Computed values

CuMg30AlO32 (P4/mmm, #123) by HSE06 → average volume per atom 9.3 A^3/atom
HfTi2Al4 (I4/mmm, #139) by r²SCAN → average volume per atom 16.9 A^3/atom
Nb32CN39 (I4/m, #87), ISPIN = 1 by r²SCAN → average volume per atom 11.3 A^3/atom
tetragonal perovskite PbVO3 by r2SCAN+U → average volume per atom 13.7 A^3/atom; vs experiment: volume 13.49 Å³/atom (293 K, diffraction)
Ag2PbHgTeSe3 (Cm) by r2SCAN+rVV10 → average volume per atom 29.6 A^3/atom
Hf2MoIn (P4/mmm, #123) by r²SCAN → average volume per atom 20.0 A^3/atom
AuBi2 (I4/mmm) by r2SCAN+rVV10 → average volume per atom 25.9 A^3/atom
MnFe4Ga (P-1, #2) by r²SCAN → average volume per atom 12.5 A^3/atom
BaAs2P (C2/m, #12) by r²SCAN → average volume per atom 27.4 A^3/atom
Hf2Ti3Si4 (P21/c, #14) by r²SCAN → average volume per atom 15.9 A^3/atom
In11Sb3O24 (P1, #1) by r²SCAN → average volume per atom 12.3 A^3/atom
YPdAg2 (I4/mmm, #139) by r²SCAN → average volume per atom 18.9 A^3/atom
Li6Ba2Mg (C2/m, #12) by r2SCAN+rVV10 → average volume per atom 30.9 A^3/atom
Y5Sn4 (Pnma, #62) by r²SCAN → average volume per atom 28.4 A^3/atom
CuMgInTe3 (Cm, #8) by r2SCAN+rVV10 → average volume per atom 31.1 A^3/atom
1T''-VTe2 by r2SCAN+rVV10 → average volume per atom 26.1 A^3/atom
K2Cu5Te5 (Cmcm, #63) by r²SCAN → average volume per atom 25.9 A^3/atom
TiCu3Al2 (P63/mmc, #194) by r²SCAN → average volume per atom 13.5 A^3/atom
Mg8Be7SnTe16 (P1, #1), ISPIN = 1 by HSEsol → average volume per atom 27.9 A^3/atom
LiPdCu (P4mm, #99) by r²SCAN → average volume per atom 12.6 A^3/atom
BiCu3Ni4O12 (Im-3) by r²SCAN → average volume per atom 9.3 A^3/atom
Bi3SbS6 (Pmc21, #26) by r2SCAN+rVV10 → average volume per atom 25.0 A^3/atom
Dy2GaSi (Amm2, #38) by r²SCAN → average volume per atom 22.5 A^3/atom
MgZr2 (R-3m, #166) by r2SCAN+rVV10 → average volume per atom 23.3 A^3/atom